{"formula": "Hf2ZrTi2N5", "sg": "R-3m", "xc": "a learned potential, on a structure that the potential relaxed and DFT didn't", "volume of the MLFF-optimized structure without DFT optimization [A^3/atom]": 10.80, "ΔE_f with both energy and relaxation from an ML potential instead of DFT [eV per atom]": -1.825, "ML-potential decomposition energy (negative if stable, structure relaxed by the potential and not by DFT) [meV/atom]": 49}
{"formula": "Gd2IrTe", "sg": "Cmcm, #63", "xc": "a learned potential, on a structure that the potential relaxed and DFT didn't", "volume of the MLFF-optimized structure without DFT optimization [A^3/atom]": 25.30, "ΔE_f with both energy and relaxation from an ML potential instead of DFT [eV per atom]": -1.172, "ML-potential decomposition energy (negative if stable, structure relaxed by the potential and not by DFT) [meV/atom]": 23}
{"formula": "CsSc4FeIrTe2", "sg": "P4/mmm", "xc": "a learned potential, on a structure that the potential relaxed and DFT didn't", "volume of the MLFF-optimized structure without DFT optimization [A^3/atom]": 25.66, "ΔE_f with both energy and relaxation from an ML potential instead of DFT [eV per atom]": -0.925, "ML-potential decomposition energy (negative if stable, structure relaxed by the potential and not by DFT) [meV/atom]": 41}
{"formula": "V2CN", "sg": "P-3m1, #164", "xc": "a learned potential, on a structure that the potential relaxed and DFT didn't", "volume of the MLFF-optimized structure without DFT optimization [A^3/atom]": 8.70, "ΔE_f with both energy and relaxation from an ML potential instead of DFT [eV per atom]": -0.691, "ML-potential decomposition energy (negative if stable, structure relaxed by the potential and not by DFT) [meV/atom]": 173}
{"formula": "NbFeGe", "sg": "F-43m, #216", "xc": "a learned potential, on a structure that the potential relaxed and DFT didn't", "volume of the MLFF-optimized structure without DFT optimization [A^3/atom]": 15.71, "ΔE_f with both energy and relaxation from an ML potential instead of DFT [eV per atom]": -0.162, "ML-potential decomposition energy (negative if stable, structure relaxed by the potential and not by DFT) [meV/atom]": 198}
{"formula": "Na8CdSb2O10", "sg": "P-1", "xc": "a learned potential, on a structure that the potential relaxed and DFT didn't", "volume of the MLFF-optimized structure without DFT optimization [A^3/atom]": 12.04, "ΔE_f with both energy and relaxation from an ML potential instead of DFT [eV per atom]": -1.775, "ML-potential decomposition energy (negative if stable, structure relaxed by the potential and not by DFT) [meV/atom]": 19}
{"formula": "Rb2Ta16Te5Se3Br2", "sg": "Cm, #8", "xc": "a learned potential, on a structure that the potential relaxed and DFT didn't", "volume of the MLFF-optimized structure without DFT optimization [A^3/atom]": 22.98, "ΔE_f with both energy and relaxation from an ML potential instead of DFT [eV per atom]": -0.575, "ML-potential decomposition energy (negative if stable, structure relaxed by the potential and not by DFT) [meV/atom]": 40}
{"formula": "RuB2", "sg": "R-3m", "xc": "a learned potential, on a structure that the potential relaxed and DFT didn't", "volume of the MLFF-optimized structure without DFT optimization [A^3/atom]": 8.84, "ΔE_f with both energy and relaxation from an ML potential instead of DFT [eV per atom]": -0.198, "ML-potential decomposition energy (negative if stable, structure relaxed by the potential and not by DFT) [meV/atom]": 73, "observed": "RuB2 (Pmmn): volume 8.97 Å³/atom (diffraction)"}
{"formula": "TlBa2RhNb2O9", "sg": "P-3m1, #164", "xc": "a learned potential, on a structure that the potential relaxed and DFT didn't", "volume of the MLFF-optimized structure without DFT optimization [A^3/atom]": 13.06, "ΔE_f with both energy and relaxation from an ML potential instead of DFT [eV per atom]": -2.556, "ML-potential decomposition energy (negative if stable, structure relaxed by the potential and not by DFT) [meV/atom]": 19}
{"formula": "LiIr2Sn2Ge2", "sg": "R-3m, #166", "xc": "a learned potential, on a structure that the potential relaxed and DFT didn't", "volume of the MLFF-optimized structure without DFT optimization [A^3/atom]": 16.92, "ΔE_f with both energy and relaxation from an ML potential instead of DFT [eV per atom]": -0.324, "ML-potential decomposition energy (negative if stable, structure relaxed by the potential and not by DFT) [meV/atom]": 47}
{"formula": "Y7Sc4BN12", "sg": "P3m1, #156", "xc": "a learned potential, on a structure that the potential relaxed and DFT didn't", "volume of the MLFF-optimized structure without DFT optimization [A^3/atom]": 13.19, "ΔE_f with both energy and relaxation from an ML potential instead of DFT [eV per atom]": -1.726, "ML-potential decomposition energy (negative if stable, structure relaxed by the potential and not by DFT) [meV/atom]": 221}
{"formula": "RbInMo8O16", "sg": "P-1, #2", "xc": "a learned potential, on a structure that the potential relaxed and DFT didn't", "volume of the MLFF-optimized structure without DFT optimization [A^3/atom]": 13.41, "ΔE_f with both energy and relaxation from an ML potential instead of DFT [eV per atom]": -1.893, "ML-potential decomposition energy (negative if stable, structure relaxed by the potential and not by DFT) [meV/atom]": 55}